Computed values

Within BEEF-vdW, Re<sub>3</sub>FeB<sub>4</sub> in Pm is found to have a near-Fermi-level density of states (DOS, window half-width ≈ 0.4 eV) of 0.588 states/eV per atom, a spin polarisation of the electronic states near the Fermi level of -20.77 % and a highest spin moment of any atom of 1.897 μ_B.
Within DFT (PBEsol), Ti<sub>3</sub>MoGa<sub>2</sub> in P2/m is found to have a near-Fermi-level density of states (DOS, window half-width ≈ 0.4 eV) of 0.576 states/eV per atom.
Within r2SCAN meta-GGA, LiMgSc<sub>2</sub>Pt<sub>2</sub> in P-1 is found to have a near-Fermi-level density of states (DOS, window half-width ≈ 0.4 eV) of 0.581 states/eV per atom, a max. Γ phonon freq. (computed cell) of 487.7 1/cm and a mixing energy relative to MgScPt and LiScPt in the Cmcm structure of 0.573 meV atom⁻¹.
Ta<sub>10</sub>NiPt in C2/m was studied in HSE06 hybrid DFT, where its near-Fermi-level density of states (DOS, window half-width ≈ 0.4 eV) equals 0.698 states/eV per atom.
Within HISS, Ca<sub>3</sub>LaFe<sub>4</sub>C<sub>4</sub> in I4mm (-1.5% biaxial strain in the (100) plane) is found to have a near-Fermi-level density of states (DOS, window half-width ≈ 0.4 eV) of 0.314 states/eV per atom, a strain energy of 4.841 meV atom⁻¹ and a ⟨σ<sub>∥</sub>⟩ (tension positive) of -3.313 GPa.
TaNi<sub>3</sub> in Fmmm was studied in LDA (VWN), where its near-Fermi-level density of states (DOS, window half-width ≈ 0.4 eV) equals 0.445 states/eV per atom.
Y<sub>6</sub>AlGaN<sub>2</sub> in Fm-3m was studied in HSE06 hybrid DFT, where its near-Fermi-level density of states (DOS, window half-width ≈ 0.4 eV) equals 0.338 states/eV per atom, its Hill shear modulus equals 73.22 GPa, its Young's modulus (Voigt–Reuss–Hill average) equals 174.6 GPa, its max. Γ phonon freq. (computed cell) equals 440.1 1/cm, its mixing energy relative to Y<sub>3</sub>GaN and Y<sub>3</sub>AlN in the Pm-3m structure equals 0.213 meV atom⁻¹ and its Poisson's ratio (Voigt–Reuss–Hill average) equals 0.192.
Within DFT (PBEsol), HfIn<sub>2</sub>Pt<sub>2</sub> in C2/m is found to have a near-Fermi-level density of states (DOS, window half-width ≈ 0.4 eV) of 0.357 states/eV per atom, a max. Γ phonon freq. (computed cell) of 185.3 1/cm and a mixing energy relative to Hf<sub>3</sub>Pt<sub>2</sub> and In<sub>3</sub>Pt<sub>2</sub> in the P-3m1 structure of -100.1 meV atom⁻¹.
Within DFT (PBEsol), Ti<sub>2</sub>MoC<sub>2</sub>Si in P3m1 is found to have a near-Fermi-level density of states (DOS, window half-width ≈ 0.4 eV) of 0.403 states/eV per atom, a Hill shear modulus of 133.2 GPa, a Young's modulus (Voigt–Reuss–Hill average) of 332.3 GPa, a c<sub>11</sub> of 365.1 GPa, a c<sub>12</sub> of 145.5 GPa and a c<sub>13</sub> of 142.3 GPa.
GaPV2O8 in C2/m (on the lattice of AlGaV2O8) was studied in rVV10, where its near-Fermi-level density of states (DOS, window half-width ≈ 0.4 eV) equals 0.385 states/eV per atom, its spin polarisation of the electronic states near the Fermi level equals 89.32 % and its highest spin moment of any atom equals 0.874 μ_B.
Within AM05, Zr2AlN in C2/m is found to have a near-Fermi-level density of states (DOS, window half-width ≈ 0.4 eV) of 0.379 states/eV per atom.
FeC<sub>2</sub>N<sub>2</sub>S<sub>2</sub> in C2/m was studied in PBEsol+SOC (remark: not the ground state), where its near-Fermi-level density of states (DOS, window half-width ≈ 0.4 eV) equals 0.445 states/eV per atom, its highest spin moment of any atom equals 3.401 μ_B and its max. abs. orbital moment on a single atom equals 0.077 μ_B. In the lab, it shows an ordered moment of 4.95 μB (for Fe, 10 K, neutron powder diffraction).
Zr<sub>3</sub>NbV<sub>4</sub>Ge<sub>4</sub> in I4mm was studied in DFT-LDA, where its near-Fermi-level density of states (DOS, window half-width ≈ 0.4 eV) equals 0.530 states/eV per atom.
MgHfCuIn in Imm2 was studied in BEEF-vdW, where its near-Fermi-level density of states (DOS, window half-width ≈ 0.4 eV) equals 0.420 states/eV per atom.
Within DFT (PBEsol), Hf<sub>5</sub>TiS<sub>6</sub> in P-62m (+1% biaxial strain in the (0001) plane) is found to have a near-Fermi-level density of states (DOS, window half-width ≈ 0.4 eV) of 0.162 states/eV per atom, a strain energy of 2.617 meV atom⁻¹ and a ⟨σ<sub>∥</sub>⟩ (tension positive) of 2.567 GPa.
Zr<sub>3</sub>CuAu<sub>2</sub>Ga<sub>3</sub>Sn<sub>3</sub> in P-1 (-1% biaxial strain in the (010) plane) was studied in r²SCAN+SOC, where its near-Fermi-level density of states (DOS, window half-width ≈ 0.4 eV) equals 0.383 states/eV per atom.
Within HSE06 hybrid DFT, NbW4Mo in P-1 is found to have a near-Fermi-level density of states (DOS, window half-width ≈ 0.4 eV) of 0.315 states/eV per atom.
Sr<sub>2</sub>Mg<sub>2</sub>Pd<sub>2</sub>SnGe<sub>3</sub> in C2 was studied in r2SCAN meta-GGA, where its near-Fermi-level density of states (DOS, window half-width ≈ 0.4 eV) equals 0.377 states/eV per atom, its max. Γ phonon freq. (computed cell) equals 284.6 1/cm and its mixing energy relative to SrMgPdGe<sub>2</sub> and SrMgPdSn<sub>2</sub> in the I-4m2 structure equals 5.223 meV atom⁻¹.
Within HSE06 hybrid DFT, Sc<sub>6</sub>Ni<sub>2</sub>RuIr<sub>3</sub> in C2/m is found to have a near-Fermi-level density of states (DOS, window half-width ≈ 0.4 eV) of 0.321 states/eV per atom and a mixing energy relative to Sc<sub>2</sub>RuIr and Sc<sub>2</sub>NiIr in the P4/mmm structure of -18.23 meV atom⁻¹.
Within DFT (PBEsol), Pd3MgIn2 in P-3m1 is found to have a near-Fermi-level density of states (DOS, window half-width ≈ 0.4 eV) of 0.360 states/eV per atom, a max. Γ phonon freq. (computed cell) of 246.3 1/cm and a mixing energy relative to PdIn and PdMg in the Pm-3m structure of -49.32 meV atom⁻¹.
Within r2SCAN meta-GGA, TiNb<sub>2</sub>Ni<sub>3</sub> in P4/mmm is found to have a near-Fermi-level density of states (DOS, window half-width ≈ 0.4 eV) of 1.023 states/eV per atom and a max. Γ phonon freq. (computed cell) of 319.1 1/cm.
Within OFR2, CoNiCu<sub>4</sub> in P2/m is found to have a near-Fermi-level density of states (DOS, window half-width ≈ 0.4 eV) of 0.649 states/eV per atom, a spin polarisation of the electronic states near the Fermi level of -42.87 % and a highest spin moment of any atom of 1.735 μ_B.
MgCd<sub>2</sub>Sc<sub>6</sub>Zn<sub>3</sub> in Cmmm was studied in DFT (PBEsol), where its near-Fermi-level density of states (DOS, window half-width ≈ 0.4 eV) equals 0.890 states/eV per atom, its Hill shear modulus equals 38.56 GPa, its Young's modulus (Voigt–Reuss–Hill average) equals 98.49 GPa, its max. Γ phonon freq. (computed cell) equals 267.4 1/cm, its mixing energy relative to MgSc<sub>2</sub>Zn and CdSc<sub>2</sub>Zn in the P4/mmm structure equals -2.703 meV atom⁻¹ and its Poisson's ratio (Voigt–Reuss–Hill average) equals 0.277.
Ag<sub>2</sub>CuAl in P4/mmm was studied in HISS, where its near-Fermi-level density of states (DOS, window half-width ≈ 0.4 eV) equals 0.243 states/eV per atom and its max. Γ phonon freq. (computed cell) equals 254.8 1/cm.